DFT results

Calculations on GeIn2Te4 (I-4m2) with r2SCAN yield a mean atomic volume of 30.6 Å³/atom.

With r2SCAN, we obtain for orthorhombic Al4 Cu3 Pt9 (Amm2) a mean atomic volume of 14.1 Å³/atom.

Calculations on alpha-MoO3 (Pnma) (+2.4% biaxial strain in the (010) plane) with r2SCAN+rVV10 yield a mean atomic volume of 12.8 Å³/atom. In experiments on unstrained MoO3 (Pnma), the volume is 12.68 Å³/atom (diffraction).

Calculations on tetragonal Ag1 Au8 (I4/mmm) (-0.5% uniaxial strain along [110]) with r2SCAN yield a mean atomic volume of 17.6 Å³/atom.

Calculations on tetragonal As1 Bi1 O1 S2 (P4/nmm) with r2SCAN+D3(BJ) yield a mean atomic volume of 18.9 Å³/atom.

With LDA, we obtain for Cr (Im-3m) (-0.5% biaxial strain in the (001) plane) a mean atomic volume of 10.8 Å³/atom. In experiments on unstrained Cr (Im-3m), the volume is 11.99 Å³/atom (diffraction).

Calculations on ZrSi2-type HfGe₂ (-3% uniaxial strain along [100]) with PET-OMAD-S (machine-learned potential) yield a mean atomic volume of 17.2 Å³/atom. Experiment gives unstrained HfGe2 (Cmcm) a volume of 18.03 Å³/atom (diffraction).

With r2SCAN, we obtain for cubic Ba3 Bi1 O1 (Pm3̄m) a mean atomic volume of 32.3 Å³/atom.

Calculations on tetragonal Au1 Co2 Sn1 (P4/mmm) (+2% biaxial strain in the (100) plane) with r2SCAN (remark: doubtful) yield a mean atomic volume of 15.4 Å³/atom.

Calculations on tetragonal Fe2 Mn1 Ni2 Pt1 (P4mm) with MACE-MPA-0 (machine-learned potential) yield a mean atomic volume of 12.7 Å³/atom.

With PBEsol, we obtain for tetragonal Bi1 Cs1 Sr1 (P4/nmm) (at 2 GPa) a mean atomic volume of 43.5 Å³/atom.

Calculations on monoclinic Ge3 O8 Pb1 (C2/m) (-1.6% uniaxial strain along [010]) with PBEsol yield a mean atomic volume of 10.4 Å³/atom.

Calculations on orthorhombic O5 V2 (Pmma) with PET-OMat-S (machine-learned potential) yield a mean atomic volume of 12.1 Å³/atom. Experiment gives O5 V2 (Pmmn) a volume of 12.80 Å³/atom (292 K, diffraction).

With PET-MAD-S 1.6+D3(BJ) (machine-learned potential), we obtain for In4Ga2Se5S (P3m1) (+2.4% uniaxial strain along [1-100]) a mean atomic volume of 27.4 Å³/atom.

Calculations on tetragonal F1 La1 Nb2 Ni1 O7 (P4/mmm) with r2SCAN yield a mean atomic volume of 14.4 Å³/atom.

Calculations on tetragonal Cu1 V1 (P4/mmm) with HSE06 yield a mean atomic volume of 12.4 Å³/atom.

With PBEsol, we obtain for trigonal Ag2 N2 Ti1 (P3̄m1) a mean atomic volume of 12.1 Å³/atom.

Calculations on monoclinic Nb2 Pd1 S6 (C2/m) with rVV10 yield a mean atomic volume of 20.0 Å³/atom.

With PBEsol, we obtain for tetragonal Ba1 P1 Ru2 Si1 (I4mm) (-3% uniaxial strain along [001]) a mean atomic volume of 18.9 Å³/atom.

With r2SCAN, we obtain for monoclinic ordered In₀.₂₅Al₀.₇₅P₀.₅Sb₀.₂₅As₀.₂₅ (Cm) (-2% biaxial strain in the (100) plane) a mean atomic volume of 23.6 Å³/atom.

With HSE06, we obtain for tetragonal Os1 Pt3 Si4 Y2 (P4̄m2) (-1.2% biaxial strain in the (001) plane) a mean atomic volume of 16.6 Å³/atom.

Calculations on rhombohedral Cu2 In2 Sb1 Sn1 (R3m) with MACE-MPA-0 (machine-learned potential) yield a mean atomic volume of 23.0 Å³/atom.

Calculations on tetragonal In3 Rh1 (P4₂/mnm) (+2.25% biaxial strain in the (110) plane) with PET-OMat-S (machine-learned potential) yield a mean atomic volume of 23.6 Å³/atom.

Calculations on tetragonal scheelite BiVO₄ (I4₁/a) (+1.6% biaxial strain in the (001) plane) with HSE06 yield a mean atomic volume of 12.8 Å³/atom. When unstrained BiVO4 (Pbcn) is measured, the volume is 13.51 Å³/atom (diffraction).

Calculations on tetragonal Co1 Ge8 Mn1 Pd2 (I4mm) with MACE-MPA-0 (machine-learned potential) (remark: not the ground state) yield a mean atomic volume of 16.9 Å³/atom.

With MACE-MPA-0 (machine-learned potential), we obtain for monoclinic C1 La1 O1 (C2/m) a mean atomic volume of 17.5 Å³/atom.

With PBEsol, we obtain for monoclinic Ge2 Se3 Sn4 Te3 (P2/m) (+0.5% biaxial strain in the (001) plane) a mean atomic volume of 27.0 Å³/atom.

Calculations on monoclinic ordered ZnTe₀.₂₅S₀.₂₅Se₀.₅ (Cm) (-1.2% uniaxial strain along [010]) with PBEsol yield a mean atomic volume of 22.7 Å³/atom.

With PET-OMAD-S (machine-learned potential), we obtain for monoclinic Cu1 Ge1 O3 (P2₁/c) a mean atomic volume of 10.3 Å³/atom. In experiments on Cu1 Ge1 O3 (Pmma), the volume is 11.95 Å³/atom (diffraction).

Calculations on orthorhombic Pb3 Se3 Sn1 Te1 (Amm2) (-3% biaxial strain in the (001) plane) with r2SCAN yield a mean atomic volume of 29.1 Å³/atom.

With rev-vdW-DF2, we obtain for rhombohedral La2 S1 Te2 (R3̄m) (+1.5% biaxial strain in the (0001) plane) a mean atomic volume of 35.3 Å³/atom.

Calculations on triclinic Al1 As2 In5 P4 (P1) with r2SCAN yield a mean atomic volume of 25.6 Å³/atom.